Task: estimate the BLYP result for α-ZrSi.
Answer: formation energy per atom -0.7 eV/atom
Experimentally, it has a formation enthalpy of -37 kcal/mol (FeB type, 298 K).

Q: What does vdW-DF-cx give for Rh2VSn [I4/mmm]?
A: The formation energy per atom is -0.4 eV/atom.

Task: estimate the revPBE+D3 result for LaVO4 [P21/c].
Answer: formation energy per atom -2.9 eV/atom

Task: estimate the vdW-DF2 result for MnP-type PdGe [Pnma].
Answer: formation energy per atom -0.3 eV/atom

Task: estimate the PBE+D3 result for CsSmCdSe3 [Cmcm].
Answer: formation energy per atom -1.4 eV/atom

Q: What does r2SCAN+rVV10, corrected for spin-orbit coupling give for Ba6SbB3S12 [P21/c]?
A: The formation energy per atom is -1.7 eV/atom.

Task: estimate the HSEsol result for Ag2WO4 [Pnn2].
Answer: formation energy per atom -1.3 eV/atom
In experiments on Ag2WO4 (phase not stated), the formation enthalpy is -221.2 kcal/mol, or -1.37 eV/atom (298 K).

Q: What does LAK give for GaCl3 [C2/m]?
A: The formation energy per atom is -1.4 eV/atom.
In the lab, it shows a formation enthalpy of -525 kJ/mol (298 K, thermochemical tables).

Task: estimate the B3LYP result for defect chalcopyrite ZnGa2Se4.
Answer: formation energy per atom -0.8 eV/atom

Task: estimate the HSE06 hybrid DFT result for BaSrTi2O6 [Fm-3m].
Answer: formation energy per atom -3.2 eV/atom

Task: estimate the r2SCAN+D4 result for Gd3Ga5O12 garnet.
Answer: formation energy per atom -2.8 eV/atom

Q: What does HSE06 hybrid DFT give for Zn2In2S5 [R3m]?
A: The formation energy per atom is -0.7 eV/atom.